{"compound": "Bi2ZnTiO6", "space_group": "Amm2", "method": "HSE06+D3", "formation enthalpy [eV atom⁻¹]": -1.82}
{"compound": "FeLaGe3", "space_group": "I4mm", "method": "DFT-PBE", "formation enthalpy [eV atom⁻¹]": -0.53}
{"compound": "Zr2Ba3TeO9", "space_group": "P-3m1", "method": "DFT-r2SCAN", "formation enthalpy [eV atom⁻¹]": -3.00}
{"compound": "HgNa2F6", "space_group": "Fm-3m", "method": "DFT-r2SCAN", "formation enthalpy [eV atom⁻¹]": -1.78}
{"compound": "Ti2SiP", "space_group": "P2_1/m", "method": "DFT-r2SCAN", "formation enthalpy [eV atom⁻¹]": -0.92}
{"compound": "Mg6Na2O7", "space_group": "R-3m", "method": "DFT-r2SCAN", "formation enthalpy [eV atom⁻¹]": -2.54}
{"compound": "NaLu2PS2", "space_group": "R-3m", "method": "r²SCAN+rVV10", "formation enthalpy [eV atom⁻¹]": -1.97}
{"compound": "OsNiSi", "space_group": "P-62m", "method": "DFT-r2SCAN", "formation enthalpy [eV atom⁻¹]": -0.35}
{"compound": "SrEuC2O6", "space_group": "P3m1", "method": "r²SCAN+rVV10", "formation enthalpy [eV atom⁻¹]": -2.44}
{"compound": "SnGa2ZnAs4", "space_group": "I-42m", "method": "DFT-r2SCAN", "formation enthalpy [eV atom⁻¹]": -0.35}
{"compound": "Ag3KS2", "space_group": "P-3m1", "method": "r²SCAN+rVV10", "formation enthalpy [eV atom⁻¹]": -0.43}
{"compound": "AlEuSi", "space_group": "P-6m2", "method": "DFT-r2SCAN", "formation enthalpy [eV atom⁻¹]": -0.56}
{"compound": "Tl5Pt6Na2", "space_group": "P6/mmm", "method": "DFT-r2SCAN", "formation enthalpy [eV atom⁻¹]": -0.23}
{"compound": "Cu2SiSe2S", "space_group": "Cc", "method": "DFT-HSE06", "formation enthalpy [eV atom⁻¹]": -0.48}
{"compound": "FeBa2O3Br", "space_group": "P4/nmm", "method": "r²SCAN+U+rVV10", "formation enthalpy [eV atom⁻¹]": -2.52}
{"compound": "VFeO3", "space_group": "Pna2_1", "method": "r²SCAN+U", "formation enthalpy [eV atom⁻¹]": -2.03}
{"compound": "Ga3SeS2", "space_group": "C2/m", "method": "DFT-r2SCAN", "formation enthalpy [eV atom⁻¹]": -0.63}
{"compound": "Bi2MgSr2", "space_group": "Cmc2_1", "method": "r²SCAN+rVV10", "formation enthalpy [eV atom⁻¹]": -0.97}
{"compound": "IrSmBa", "space_group": "Pbcm", "method": "DFT-PBEsol", "formation enthalpy [eV atom⁻¹]": -0.41}
{"compound": "BaCaIrH5", "space_group": "P4/nmm", "method": "DFT-r2SCAN", "formation enthalpy [eV atom⁻¹]": -0.67}
{"compound": "LuLiO2", "space_group": "R-3m", "method": "r²SCAN+rVV10", "formation enthalpy [eV atom⁻¹]": -3.15}
{"compound": "MAX-phase GaMo2C", "method": "DFT-r2SCAN", "formation enthalpy [eV atom⁻¹]": -0.13}
{"compound": "Li6NI2Br", "space_group": "Fm-3m", "method": "DFT-r2SCAN", "formation enthalpy [eV atom⁻¹]": -1.08}
{"compound": "BiZr2", "space_group": "I4/mmm", "method": "DFT-PBE", "formation enthalpy [eV atom⁻¹]": -0.33}
{"compound": "AgNaF6", "space_group": "R-3", "method": "DFT-r2SCAN", "formation enthalpy [eV atom⁻¹]": -1.44}
{"compound": "Mn2NdBaO5", "space_group": "P4/mmm", "method": "DFT-r2SCAN", "formation enthalpy [eV atom⁻¹]": -2.78}
{"compound": "MnMg3Te4", "space_group": "Pm", "method": "r²SCAN+rVV10", "formation enthalpy [eV atom⁻¹]": -0.87}
{"compound": "hexagonal Bi2Ge2Te5", "space_group": "P-3m1", "method": "r²SCAN+rVV10", "formation enthalpy [eV atom⁻¹]": -0.14, "expt.": "formation enthalpy -210 kJ/mol (powder, 298 K, EMF of concentration cells)"}
{"compound": "RhLi4H5", "space_group": "I4/mmm", "method": "DFT-r2SCAN", "formation enthalpy [eV atom⁻¹]": -0.40}
{"compound": "RaAcCuSe3", "space_group": "Cmcm", "method": "DFT-HSE06", "formation enthalpy [eV atom⁻¹]": -1.79}
{"compound": "Ga4Y3Li4", "space_group": "Immm", "method": "DFT-PBE", "formation enthalpy [eV atom⁻¹]": -0.39}
{"compound": "In4Pt2Y5", "space_group": "Pbam", "method": "DFT-r2SCAN", "formation enthalpy [eV atom⁻¹]": -0.95}